Calculated properties

Compound  Symmetry  System  observed  Functional  Result
CsSb2Br7  I4/mmm, #139  -  -  r2SCAN+rVV10  magnetic moment per atom 0.00 μB per atom
A15 V3Ir  Pm-3n, #223  -  volume 13.70 Å³/atom (diffraction)  r2SCAN  V/N 13.4 A^3/atom
Sr6HgIn4  P4/mmm, #123  -  -  PBE  enthalpy of formation -0.40 eV per atom
GeHSeF  P21, #4  -  -  r2SCAN  V/N 18.7 A^3/atom
Bi2Po2Te  R-3m, #166  -  -  rev-vdW-DF2  energy cost of exfoliation per unit area (ΔE_exf) 22.5 meV Å⁻²
fluorite-type strontium dibromide  -  -  -  r2SCAN  ε_inf 3.13
zinc germanium diarsenide  I-42d, #122  -  -  a learned potential, Reuss's bound at 300 K, on a structure that the potential relaxed and DFT didn't  K_R (300 K, MLIP) 71.2 GPa
ScOI  C2/m  -  -  r2SCAN  electronic part of the relative permittivity at the r²SCAN level 4.77
GdAg2In  Fm-3m, #225  -  volume 21.12 Å³/atom (diffraction)  r2SCAN  V/N 21.4 A^3/atom
Heusler Co2MnGa  -  -  saturation moment per atom 1.01 μB (cubic Heusler)  r2SCAN  magnetic moment per atom 1.10 μB per atom
Nb6SiTe  Pm-3, #200  -  -  r2SCAN  enthalpy of formation -0.34 eV per atom
calcium titanium trioxide  R-3, #148  spin polarization neglected  CaTiO3 (Pnma): band gap 3.6 eV (approximate)  r2SCAN  calculated energy band gap 4.15 eV
CaWN3  P1, #1  -  -  r2SCAN  V/N 13.5 A^3/atom
Ba(IO3)(NO3)  Pmn21, #31  -  -  r2SCAN+rVV10  enthalpy of formation -1.14 eV per atom
K2Na3TlO4  Pnnm  -  -  r2SCAN  lowest optical phonon frequency at Γ 18 cm^-1; highest Γ-point phonon frequency without LO–TO splitting 545 cm^-1
Y3GaO6  Cmc21, #36  -  -  r2SCAN  CBM effective mass 0.50 m_e
CsWO3(OH)  P21/c  -  -  HSE06  calculated energy band gap 6.38 eV
SrGeTeO6  P312, #149  -  -  a calculation of effective masses (r2SCAN on HSE06's structure, without spin-orbit coupling)  avg. m_h* 8.13 m_e; electron density-of-states effective mass 0.48 m_e; smallest principal value of the conduction-band effective mass tensor 0.43 m_e; heaviest principal electron mass 0.65 m_e; splitting between the lowest and next conduction bands at the conduction band minimum 2.92 eV; m*_DOS,h 19.17 m_e
PtGeS  P213, #198  temperature: 300  -  Boltzmann equation in PET-OMAD (on a structure that the potential relaxed and DFT didn't)  thermal-conductivity-weighted median phonon mean free path at 300 K from the BTE with a machine-learning interatomic potential 166.0 nm
NiCuGa  P4mm, #99  -  -  r2SCAN  magnetic moment per atom 0.00 μB per atom
BiPdSe  P213, #198  -  superconducting temperature 1 K  isotropic Eliashberg theory in PBEsol  T_c (isotropic Migdal–Eliashberg) 0.2 K
H5O2F  C2, #5  -  -  r2SCAN  magnetic moment per atom 0.00 μB per atom
ordered NbSe1.5S1.5  Pm, #6  -  -  PBE  calculated energy band gap 0.00 eV
LuMgPd2  P63/mmc  -  -  r2SCAN  V/N 18.9 A^3/atom